Simulation summary

chalcopyrite copper gallium ditelluride by PET-OMAD-S (machine-learned potential) => volume 26.9 Å³ per atom
chernovite-(Y) (yttrium orthoarsenate) by DFT-PBEsol => bulk modulus 135 GPa; vs experiment: bulk modulus = 142 GPa (zircon, powder, 300 K, high-pressure XRD)
normal spinel magnesium aluminium oxide by LAK => theoretical band gap 6.38 eV
minrecordite CaZnC<sub>2</sub>O<sub>6</sub> by PET-OMAD-S (machine-learned potential) => shear modulus (Hill average) 38.00 GPa, Young's modulus (Hill average) 100.9 GPa, highest zone-centre vibration of the computed cell 1398 cm⁻¹, energy of mixing from CaCO3 and ZnCO3 in the R-3c structure 0.343 meV/atom, Poisson's ratio (Hill average) 0.327, longitudinal speed of sound in a polycrystal 6.486 km/s
C1 Ge2 Si1 (P-4m2, tetragonal), -3% uniaxial strain along [001] by DFT (LDA) => theoretical band gap 0.00 eV
Ca2MoWO8 (I-4) by B3LYP => theoretical band gap 5.33 eV
Ge3Si (P-4m2) by DFT-PBEsol => bulk modulus 74 GPa
Be3 Te4 Zn1 (P-43m, cubic) by PET-OMAD-S (machine-learned potential) => bulk modulus 55 GPa